{"compound": "zinc-blende ZnSe", "space_group": "F-43m", "system": "-1.5% biaxial strain in the (001) plane", "method": "DFT (PBEsol)", "electron band mass [m0]": 0.09, "observed": "unstrained ZnSe (F-43m): electron mass 0.16 m_e (zone-centre band edge, estimated for 0 K)"}
{"compound": "boron subphosphide", "space_group": "R-3m, #166", "system": "(0001) biaxial strain, ε = -1.2%", "method": "DFT (PBEsol)", "electron band mass [m0]": 0.38}
{"compound": "tetragonal GeS2", "space_group": "I-42d", "method": "DFT (PBE)", "remark": "doubtful", "electron band mass [m0]": 1.15}
{"compound": "ScCuS2", "space_group": "P3m1, #156", "system": "+1.6% strain applied along the [0001] axis", "method": "DFT (PBEsol)", "electron band mass [m0]": 0.65}
{"compound": "magnesium oxide", "method": "WC", "electron band mass [m0]": 0.34}
{"compound": "Zn2STe", "space_group": "P-4m2", "system": "+3.6% biaxial strain in the (001) plane, other dimensions held", "method": "DFT-LDA", "electron band mass [m0]": 0.10}
{"compound": "zinc telluride", "system": "pressure: 1.5 GPa", "method": "DFT (PBEsol)", "electron band mass [m0]": 0.09, "observed": "ZnTe (F-43m) at ambient pressure: electron mass 0.13 m_e"}
{"compound": "B1 rubidium fluoride", "method": "DFT (PBEsol)", "electron band mass [m0]": 0.47}